Computed values

| Formula | Symmetry | System | Theory | Remark | Result | expt. |
|---|---|---|---|---|---|---|
| rhombohedral cesium germanium bromide(11$\bar{2}$0) surface | - | film thickness 4.0 Å | GGA-PBE | - | electron affinity 2.80 eV | - |
| ordered Mo$_{0.5}$W$_{0.5}$S$_{1.5}$Se$_{0.5}$ | #156 | neutral missing Mo atom (v$_{\mathrm{Mo}}$) (next to 6 S), supercell size: 36 atoms, reference: pure elements | PBE+D3(BJ) | - | defect formation energy 6.90 eV | - |
| gallium(II) sulfide (GaS) | - | nanosheet, biaxially strained in-plane by +1.2% | AM05 | - | electron affinity 3.84 eV | - |
| Ti$_2$GaSi | - | film, in (010) orientation,, ~10 Å thick, indexed on the ordered crystal's axes, outermost Ga replaced by Cd | GGA-PBE | - | net moment 0.21 μB per atom | - |
| ScPb$_2$TaO$_6$ | #38 | Sb substitutional on Pb (Sb$_{\mathrm{Pb}}$), site fraction 1/6 | LDA | doubtful: it includes the strain energy of another functional's geometry | substitution energy 1.52 eV | - |
| ordered Sn$_{0.5}$Ge$_{0.5}$Se$_{0.5}$Te$_{0.5}$ | #6 | nanosheet, 1-layer slab | rev-vdW-DF2 | - | mean distance to the nearest neighbour 2.729 Å; height between the outermost atoms 8.732 Å; lattice constant a 4.197 Å; lattice constant b 4.593 Å | - |
| 2H-MoTe2 | P63/mmc | neutral Te vacancy, 24-atom cell, Mo-rich | rSCAN | doubtful: it includes the strain energy of another functional's geometry | defect formation energy 2.29 eV | - |
| NiCuAl(110) surface | #216 | film thickness 3.9 Å | LDA | doubtful: it includes the strain energy of another functional's geometry | surface energy 1.60 J/m² | - |
| CdZnSeTe | P3m1 | Bi substituting for Te (site 3 of 3), 1 in 9 | GGA-PBE | - | lattice constant a 4.355 Å; lattice constant c 21.73 Å; mean distance from the doped site to its 4 nearest neighbours 2.734 Å; change in volume per atom 0.198 % | - |
| CuYOS(11$\bar{2}$0) surface | #160 | film thickness 9.5 Å | GGA-PBEsol | - | electron affinity 2.54 eV | - |
| Cd$_5$HgS$_3$Te$_3$ | #156 | Sb substitutional on Te (Sb$_{\mathrm{Te}}$) (site 2 of 3), site fraction 1/9 | GGA-PBEsol | - | lattice constant a 4.324 Å; lattice constant c 21.59 Å; mean distance from the doped site to its 4 nearest neighbours 2.731 Å; change in volume per atom -0.217 % | - |
| rutile-type tungsten dioxide(001) surface | - | film thickness 4.1 Å | GGA-PBE | - | mean distance to the nearest neighbour 1.963 Å; distance between the film's outermost nuclei 2.567 Å; shortest distance between two atoms 1.957 Å | - |
| MnZnCl$_4$ | #12 | nanosheet, 1-layer slab | B3LYP | - | theoretical band gap 4.55 eV | - |
| LiInTe2 | P3m1 | (11-20) surface, 9.0 Å film | PBE+D3(BJ) | - | theoretical band gap 1.14 eV | bulk LiInTe2 (chalcopyrite, I-42d): band gap = 1.46 eV |
| Rh2O3(II)-type alumina | - | - | GGA-PBE | - | lattice constant a 7.091 Å; lattice constant b 4.848 Å; lattice constant c 4.988 Å | - |
| ordered PtSe$_{1.5}$Te$_{0.5}$ | #164 | - | r2SCAN+rVV10 | - | density of states within about 0.4 eV of the Fermi level 0.287 states/eV per atom | - |
| rubidium hexafluorostannate (Rb$_2$SnF$_6$) | #164 | (10$\bar{1}$0) surface, film thickness 16.1 Å | GGA-PBE | - | electron affinity 2.28 eV | - |
| Zn$_3$S$_2$Se | #8 | neutral S on the Se site (S$_{\mathrm{Se}}$), 24-atom supercell under +1.2% (11$\bar{2}$0) biaxial strain ({110} of the parent cubic lattice), pure-element chemical potentials | GGA-PBE | - | defect formation energy -0.22 eV | - |
| inverse Heusler Mn2RuSi | F-43m | neutral Ru-on-Mn antisite (next to 4 Mn and 4 Si), 32-atom cell, from the pure elements | PET-OMat-S (machine-learned potential) | - | defect formation energy -0.33 eV | - |
| RbH2PO4 | P21/m | - | MACE-MPA-0 (machine-learned potential) | - | volume 14.2 Å³ per atom | volume = 13.58 Å³/atom (diffraction) |
| orthorhombic perovskite calcium titanate(100) surface | - | film thickness 10.9 Å | GGA-PBEsol | - | mean distance to the nearest neighbour 1.945 Å; distance between the film's outermost nuclei 10.04 Å; shortest distance between two atoms 1.761 Å | - |
| Sn$_2$CGe(11$\bar{2}$0) surface | #160 | film thickness 7.8 Å | LDA | - | surface energy 0.78 J/m² | - |
| MoReS2Te2 | Imm2 | - | rSCAN | - | density of states within about 0.4 eV of the Fermi level 0.377 states/eV per atom | - |
| ordered InTe$_{0.25}$Se$_{0.5}$S$_{0.25}$ | #156 | Sb substitutional on Se (Sb$_{\mathrm{Se}}$) (site 2 of 2), site fraction 1/8 | PET-OMat-S+D3(BJ) (machine-learned potential) | - | substitution energy 1.66 eV | - |
| HfNb$_2$VC$_4$(11$\bar{2}$0) surface | #160 | film thickness 7.9 Å | GGA-PBE | - | work function 3.71 eV | - |
| TiNb$_2$Mo$_2$N$_5$ | #156 | - | GGA-PBE | - | density of states within about 0.4 eV of the Fermi level 0.394 states/eV per atom | - |
| Ca$_2$H$_2$ClBr | #99 | Se substitutional on Cl (Se$_{\mathrm{Cl}}$), site fraction 1/4 | r²SCAN | - | net spin moment of the cell 1 μB; largest spin moment on one atom 0.306 μB | - |
| TaSi$_4$C$_5$ | #8 | - | rev-vdW-DF2 | - | density of states within about 0.4 eV of the Fermi level 0.242 states/eV per atom | - |
| WS2 | P63/mmc | sheet, 2 layers | r²SCAN | - | ionization potential 5.45 eV | WS2 (R3m): ionisation energy = 5.74 eV (film, 1 layer) |
| ordered Cs$_{0.5}$Rb$_{1.5}$LiInCl$_6$ | #160 | - | PBEsol+D3(BJ) | doubtful: it includes the strain energy of another functional's geometry | energy of formation -1.82 eV per atom | - |
| Hf5CP3N | Cm | - | r²SCAN | - | energy of formation -1.30 eV per atom | - |
| ZnSiS$_3$ | #160 | nanosheet, 3L | optB88-vdW | - | density of states within about 0.2 eV of the Fermi level 0.255 states/eV per atom | - |